- InNO4 (I-4, tetragonal), carriers: electrons: HSE06 with spin-orbit coupling where it matters CBM effective mass 0.72 m_0
- Co5PSi9 (R3m, rhombohedral): r²SCAN atomic volume 12 Å^3/atom
- NiV6Zn (Pm-3, cubic): r²SCAN (remark: the magnetic order is undecided) net magnetization 0.0 μB per atom
- Ge3InTe (P63mc, hexagonal): r2SCAN+rVV10 bulk modulus 38 GPa
- Li2Te (P63/mmc, hexagonal): r2SCAN+D4 atomic volume 23 Å^3/atom; vs measured: Li2Te (Fm-3m): volume = 22.93 Å³/atom (diffraction)
- L10 CuNi: r²SCAN percentage of the positive CTE contribution offset by negative-Grüneisen modes at 300 K (r2SCAN) 0.00 %, r2SCAN full-QHA average linear CTE at 300 K 14.0 ×10⁻⁶ K⁻¹
- CsDyS2(10-14) (R-3m, rhombohedral): r2SCAN+rVV10 surface energy σ 0.5 J/m^2
- N3NbRe4 (P-6m2, hexagonal): r²SCAN shear modulus μ 218 GPa, Young's modulus E 552 GPa
- BiCsSn(110) (Cmc21, orthorhombic): r²SCAN surface energy σ 0.1 J/m^2
- Al5SiZr2(112) (C2/m, monoclinic): r²SCAN work function Φ 4.1 eV
- F4Pb (I4/mmm, tetragonal), temperature: 300: Boltzmann equation in r2SCAN+rVV10 mean relative phonon linewidth at 300 K (BTE, r2SCAN) 8.68 %
- Hf2TiO6 (Pca21): r2SCANh net magnetization 0.0 μB per atom
- Au2InLi4Sn (P4/mmm, tetragonal): r2SCAN, for the best-conducting or the mean polarisation lowest plasmon energy (best-conducting or mean polarization) 10.10 eV
- Si3U (Pm-3m, cubic): r²SCAN atomic volume 16 Å^3/atom; vs measured: volume = 16.44 Å³/atom (diffraction)
- In2Se3 (Cc, monoclinic): r2SCAN+rVV10 net magnetization 0.0 μB per atom
- K2Se3 (Cmc21, orthorhombic): HSE06 calculated band gap 1.5 eV